Calculated properties

Task: estimate the GGA-PBEsol result for monoclinic Na3Li3CdBr8 [C2/m, No. 12] (remark: doubtful).
Answer: hole mass (harmonic mean over directions) 1.447 m_e

Task: estimate the r²SCAN result for NaLiH2 [P4/mmm].
Answer: hole mass (harmonic mean over directions) 0.735 m_e, highest zone-centre vibration of the computed cell 1047 cm⁻¹ and energy of mixing from NaH and LiH in the Fm-3m structure 58.42 meV/atom

Q: What does GGA-PBEsol give for BaSrHfTiO6 [Pmm2] (remark: doubtful)?
A: The hole mass (harmonic mean over directions) is 1.279 m_e.

Q: What does mBJ give for triclinic ordered Si0.5Ge1.5As2O [P1, No. 1]?
A: The hole mass (harmonic mean over directions) is 0.546 m_e.

Q: What does PBE+D3(BJ) give for orthorhombic ordered BeZn0.5Cd0.5Se1.5Te0.5 [Pmm2, No. 25] (remark: doubtful)?
A: The hole mass (harmonic mean over directions) is 0.533 m_e.

Q: What does r²SCAN give for tetragonal ScNbO4 [I-4m2, No. 119] (remark: doubtful)?
A: The hole mass (harmonic mean over directions) is 2.150 m_e.

Q: What does WC give for HfSiC2 [P3m1]?
A: The hole mass (harmonic mean over directions) is 0.836 m_e.

Q: What does SCAN give for orthorhombic IrSbS [Pmn2_1, No. 31]?
A: The hole mass (harmonic mean over directions) is 0.455 m_e.

Q: What does mBJ give for monoclinic MgSn2Pb2Se3Te2 [Cm, No. 8]?
A: The hole mass (harmonic mean over directions) is 0.180 m_e.

Task: estimate the GGA-PBE result for rhombohedral ScAlO3 [R3c, No. 161].
Answer: hole mass (harmonic mean over directions) 1.138 m_e

Task: estimate the r²SCAN+rVV10 result for ScGe2SbS5 [P3m1].
Answer: hole mass (harmonic mean over directions) 1.212 m_e

Task: estimate the GGA-PBEsol result for Mg2Cd2Se3S [Cm].
Answer: hole mass (harmonic mean over directions) 0.421 m_e, shear modulus (Hill average) 15.09 GPa, Young's modulus (Hill average) 41.26 GPa, highest zone-centre vibration of the computed cell 320.0 cm⁻¹, energy of mixing from MgCdS2 and MgCdSe2 in the P3m1 structure 10.30 meV/atom and Poisson's ratio (Hill average) 0.367

Q: What does LDA give for rhombohedral GdGa3O6 [R3, No. 146] (remark: doubtful)?
A: The hole mass (harmonic mean over directions) is 3.040 m_e.

Q: What does GGA-PBE give for tetragonal ZnAlInSe4 [I-4, No. 82] (remark: doubtful)?
A: The hole mass (harmonic mean over directions) is 0.341 m_e.

Task: estimate the PBE+D3(BJ) result for rhombohedral KRbSn2O3 [R-3m, No. 166].
Answer: hole mass (harmonic mean over directions) 0.214 m_e and highest zone-centre vibration of the computed cell 678.4 cm⁻¹

Q: What does RPBE+D3(BJ) give for an atomically thin sheet of tetradymite-type Sb2SeTe2 [R-3m, No. 166] (2-layer-thick film) (remark: doubtful)?
A: The hole mass (harmonic mean over directions) is 0.210 m_e.

Q: What does r²SCAN give for rhombohedral GeSb2Se2Te2 [R3m, No. 160]?
A: The hole mass (harmonic mean over directions) is 0.299 m_e.

Task: estimate the r²SCAN result for an atomically thin sheet of In3Ga3Se4Te2.
Answer: hole mass (harmonic mean over directions) 0.317 m_e

Task: estimate the GLLB-SC result for an atomically thin sheet of portlandite (CaH2O2) (1-layer).
Answer: hole mass (harmonic mean over directions) 1.671 m_e

Task: estimate the LDA result for monoclinic ordered In0.2Ga0.4Al0.4Sb0.2As0.8 [Cm, No. 8].
Answer: hole mass (harmonic mean over directions) 0.106 m_e and energy of mixing from InGa2Al2Sb5 and InGa2Al2As5 in the Cm structure 14.05 meV/atom

Task: estimate the GGA-PBE result for monoclinic ordered LiTa0.5Nb0.5O3 [C2, No. 5].
Answer: hole mass (harmonic mean over directions) 1.594 m_e

Task: estimate the PBE+D3(BJ) result for an atomically thin sheet of monoclinic In6Se5S [Cm, No. 8] (2-layer-thick film).
Answer: hole mass (harmonic mean over directions) 2.608 m_e

Task: estimate the PBE+D3(BJ) result for an atomically thin sheet of monoclinic W2MoS3Se3 [Cm, No. 8] (1-layer).
Answer: hole mass (harmonic mean over directions) 0.516 m_e

Task: estimate the MS2 result for an atomically thin sheet of tetragonal AuBr [P4_2/ncm, No. 138] (2-layer-thick film).
Answer: hole mass (harmonic mean over directions) 0.359 m_e

Q: What does mBJ give for orthorhombic CaCO3 [Pnma, No. 62] (remark: doubtful)?
A: The hole mass (harmonic mean over directions) is 3.572 m_e.

Q: What does LDA give for CsRbScTlCl6 [F-43m]?
A: The hole mass (harmonic mean over directions) is 0.585 m_e and the highest zone-centre vibration of the computed cell is 314.6 cm⁻¹.

Q: What does AM05 give for Ge2BiSbSe5 [Cm] (remark: doubtful: the gap is so narrow that the bands may be inverted)?
A: The hole mass (harmonic mean over directions) is 0.261 m_e.

Task: estimate the r²SCAN+D3(BJ) result for In3Se2S [Cm].
Answer: hole mass (harmonic mean over directions) 0.274 m_e

Task: estimate the SCAN result for 3R-MoS2 [R3m, No. 160].
Answer: hole mass (harmonic mean over directions) 0.663 m_e
Experimentally, MoS2 (2H, P63/mmc) has a hole mass of 0.8 m_e (in the basal plane, 20 K, ARPES).

Task: estimate the rev-vdW-DF2 result for an atomically thin sheet of monoclinic Hf2ZrS2Se4 [Cm, No. 8] (2-layer-thick film).
Answer: hole mass (harmonic mean over directions) 0.187 m_e

Task: estimate the LDA result for monoclinic ordered Al0.625In0.125Ga0.25N [Cm, No. 8].
Answer: hole mass (harmonic mean over directions) 0.583 m_e

Task: estimate the vdW-DF result for tetragonal Pb2TiSnO6 [I4mm, No. 107].
Answer: hole mass (harmonic mean over directions) 0.801 m_e